crystal; symmetry; system; method; remark; highest zone-center phonon [cm⁻¹]; experiment
Ba₂HgO₂Br₂; C2/m; +1.2% uniaxial strain parallel to [001]; r2SCAN; without LO-TO splitting; 584; -
W₃SiGe₅; C2; [001], [010] shear strain component = +5.4%; PET-MAD-S 1.6 (machine-learned potential); without LO-TO splitting; 357; -
Ti₄PtPd; P4/mmm; -; AM05; without LO-TO splitting; 327; -
LuFCl₂; C2/c; -; PBEsol; without LO-TO splitting; 479; -
ScGeSbSe₄; R3m; -; rVV10; without LO-TO splitting; 256; -
Cd₂Al₂Se₃Te₂; P-3m1; -; LDA+U; without LO-TO splitting; 450; -
Hf₂NbC₃; P-3m1; +1.6% uniaxial strain parallel to [0001]; r2SCAN; without LO-TO splitting; 640; -
CsSbCl6; R-3; -2.4% biaxial strain in the (0001) plane; r2SCAN+D3(BJ)-ATM; without LO-TO splitting; 331; -
ZrHfSn; P4/nmm; -; PBEsol; without LO-TO splitting; 200; -
Lu₃ScB₈; P6/mmm; -; PBEsol; without LO-TO splitting; 737; -
ZrSSe; P21/m; +0.75% biaxial strain in the (100) plane; PET-OMAD-S+D3(BJ) (machine-learned potential); without LO-TO splitting; 322; -
BiNbO₄; Cmc2₁; -; HSE06; without LO-TO splitting; 908; BiNbO4 (Pnna): highest zone-centre phonon = 894 cm⁻¹ (powder, Raman scattering at room temperature)
LaBiO2Br2; P4mm; -; PBEsol; without LO-TO splitting; 447; -
Na₂TlNbO₄; I-42m; -3% biaxial strain parallel to (001); r2SCAN; without LO-TO splitting; 814; -
LaMgAuAg; R3m; -; PBEsol; without LO-TO splitting; 244; -
In2BAlSb4; Pm; -; PBEsol; without LO-TO splitting; 473; -
CuSnBi; F-43m; external pressure of 4.5 GPa; GAM; without LO-TO splitting; 134; -
RbAuC₂; P4/mmm; -3% uniaxial strain parallel to [001]; PBEsol; without LO-TO splitting; 2103; unstrained RbAuC2 (P4/mmm): highest zone-centre phonon = 1991 cm⁻¹ (powder, Raman)
B₆Ge; R-3m; -; HISS; without LO-TO splitting; 1039; -
anatase TiO2; I41/amd; -; PET-OMAD-S (machine-learned potential); without LO-TO splitting; 613; highest zone-centre phonon = 639 cm⁻¹ (anatase, powder, Raman)
ordered Na₀.₅Li₀.₅AuPbTe₂; P2; -1% uniaxial strain parallel to [100]; PET-OMat-S (machine-learned potential); without LO-TO splitting; 192; -
Be₄IrIn; F-43m; -; r2SCAN; without LO-TO splitting; 682; -
NiAu2CuSn2; Immm; +2.25% uniaxial strain along [001]; HSE06; without LO-TO splitting; 182; -
Cs₂CdGeCl₆; Fm-3m; -; r2SCAN; without LO-TO splitting; 269; -